Calculated properties

When ZnInAsSe (space group R3m, #160) is calculated with r2SCAN meta-GGA, the cell volume per atom is 25.8 Å3/atom.

We ran r2SCAN+rVV10 on CsSn₂Br₅ (space group I4/mcm, #140) and found that its calculated energy gap is 2.61 eV. Measurements on CsSn2Br5 (I4/mcm) find an optical gap of 3.3 eV (powder, diffuse reflectance).

When the (010) face of η2-CuAl is calculated with RPBE (remark: on (010), nearest to Al), the Ea(N₂(g) dissociative adsorption, RPBE) is 1.34 eV and the E_ads(dissociated N₂, adjacent fragments, RPBE) is 0.16 eV.

When CaScBi (space group I4/mmm, #139) (spin-paired calculation) is calculated with r2SCAN+rVV10, the cell volume per atom is 28.5 Å3/atom.

When AlPO₄ (space group P2₁, #4) is calculated with r2SCAN+rVV10, the net spin moment is 0.00 μB/atom.

We ran HSE06 hybrid DFT on Ga₂₄MoB₇N₃₂ (space group P1, #1) and found that its calculated energy gap is 2.53 eV.

We ran r2SCAN meta-GGA on the (112̄1) face of TbPt₂Cu₃ (space group P6/mmm, #191) and found that its surface energy per unit area is 1.61 J m-2.

When CeCuIn (space group P6̄2m, #189) is calculated with r2SCAN meta-GGA (remark: the magnetic order is undecided), the maximum atomic magnetic moment μ_max is 1.05 μ_B, the saturation magnetisation μ_0M_s is 0.22 T, the magnitude of the spin polarisation P at the Fermi energy is 51 % and the ferromagnetic stabilization energy relative to the lowest competing magnetic order is 0.0 meV per magnetic atom.

We ran r2SCAN+rVV10 on the (210) face of ThMoSn₂ (space group Pnma, #62) and found that its work function φ is 4.13 eV.

We ran r2SCAN meta-GGA on the (100) face of Ag₃InF₆ (space group P2₁/c, #14) and found that its surface energy per unit area is 0.39 J m-2.

When Mg16TeS15 (space group I-43m) is calculated with r2SCAN meta-GGA, the largest e33 over all crystal orientations is 0.33 C/m2, the d33,max is 5.4 pC/N, the highest longitudinal piezoelectric g constant is 90.5 mV m/N, the maximum shear piezoelectric coefficient is 9.3 pC/N, the dh is 0.0 pC/N and the maximum thickness-extensional electromechanical coupling k_t² is 1.9 %.

We ran r2SCAN+rVV10 on Y5BSe4 (space group I4/m) and found that its net spin moment is 0.00 μB/atom.

We ran r2SCAN meta-GGA on the (130) face of Zr₃IrN (space group Cmcm, #63) and found that its surface energy per unit area is 1.80 J m-2.

We ran r2SCAN meta-GGA on the (112) face of CoGa₄Al (space group I4/mcm, #140) (spin-paired calculation) and found that its surface energy per unit area is 1.08 J m-2.

When Lu₂MgS₄ thiospinel is calculated with r2SCAN+rVV10, at 300 K with vibrations, the V(300 K) from r2SCAN with phonon contributions is 23.36 Å3/atom. In the lab, it shows a volume of 23.44 Å³/atom (diffraction).

When HoB (space group Cmcm) is calculated with r2SCAN+D4, the cell volume per atom is 17.7 Å3/atom.

We ran an optimally tuned hybrid (PBE-based) on Zn₃Te₂Se (space group Cc, #9) and found that its tuned short-range Fock exchange fraction α is 35.3 % and its spread Ω of the Wannier function used in the optimal tuning is 3.40 Å².

When Mg₃RuO₆ (space group R3, #146) is calculated with r2SCAN meta-GGA, the enthalpy of formation is -2.12 eV/atom.

When the (001) face of Sc₄Sn₂N (space group I4/mmm, #139) is calculated with r2SCAN meta-GGA, the work function φ is 3.55 eV.

When NiCr₂O₄ (space group I4₁md, #109) is calculated with r2SCAN meta-GGA, the enthalpy of formation is -2.06 eV/atom. In the lab, NiCr2O4 (phase not stated) shows a formation enthalpy of -1374.1 kJ/mol (298 K).

We ran r2SCAN+rVV10 on Cu₂ZnGeTe₂S₂ (space group C2, #5) and found that its enthalpy of formation is -0.35 eV/atom.

We ran r2SCAN+rVV10 on Y₂W₂O₇ (space group Cm, #8) (remark: the magnetic order is undecided) and found that its net spin moment is 0.00 μB/atom.

We ran r2SCAN meta-GGA on the (221) surface of Mn3Co (space group Cmcm) and found that its surface energy per unit area is 1.98 J m-2.

We ran HSE06 hybrid DFT on CuIn2AsTe2 (space group Imm2) and found that its calculated energy gap is 0.50 eV.